Calculated properties

Within DFT-PBEsol, the (001) surface of B1 BiY (9.5 Å film) is found to have a work function Φ of 3.89 eV.

Within revTPSS, the (010) surface of MgCdZn2O4 [Amm2] (12.0 Å film) is found to have a work function Φ of 5.25 eV.

The (001) surface of Pd₄Se [P4̄2₁c] (5.6 Å film) was studied in DFT-PBEsol, where its work function Φ equals 4.95 eV.

The (110) surface of Ni₃Sn₄ [C2/m] (11.4 Å film) was studied in DFT-r2SCAN, where its work function Φ equals 4.53 eV.

A sheet of TiVSe2Te2 [Pm] (1 layer) was studied in PBE+D3(BJ) (remark: doubtful), where its work function Φ equals 4.64 eV.

The (010) surface of CoGeNiSi [Pmn2₁] (16.0 Å film) was studied in DFT-PBE, where its work function Φ equals 4.68 eV.

Within DFT-r2SCAN, the (100) surface of ε-Ag₃Sn [Pmmn] (9.6 Å film) is found to have a work function Φ of 4.46 eV.

A nanosheet of 3R-S₂Ta (3 layers) was studied in DFT-PBE, where its work function Φ equals 5.98 eV. In the lab, S2Ta (P63/mmc) shows a work function of 5.6 eV.

Within DFT-r2SCAN, the (100) surface of ordered Si₁.₅Ge₀.₅C [I4̄m2] (9.7 Å film) (remark: doubtful) is found to have a work function Φ of 4.47 eV.

Within DFT (LDA), the (001) surface of N₅Ti₄V [Immm] (22.2 Å film) is found to have a work function Φ of 3.49 eV.

Within DFT-PBEsol, the (112̄0) surface of CHfTi [R3m] (6.3 Å film) is found to have a work function Φ of 3.21 eV.

The (100) surface of BCLa [I4mm] (6.0 Å film) was studied in DFT-r2SCAN, where its work function Φ equals 3.38 eV.